First-principles data

We ran r²SCAN+D3 on cubic caesium silver indium chloride and found that its mean atomic volume is 28.5 Å3/atom. In the lab, it shows a volume of 28.68 Å³/atom (213 K, diffraction).
We ran LDA on LaRhO3 (Pnma) and found that its mean atomic volume is 11.9 Å3/atom. In experiments on it, the volume is 12.43 Å³/atom (294 K, diffraction).
When CuSiO3·H2O (R-3) is calculated with RPBE, the mean atomic volume is 10.7 Å3/atom. Measurements on it find a volume of 9.92 Å³/atom (diffraction).
We ran r²SCANh on chalcopyrite cadmium tin diarsenide and found that its mean atomic volume is 28.1 Å3/atom.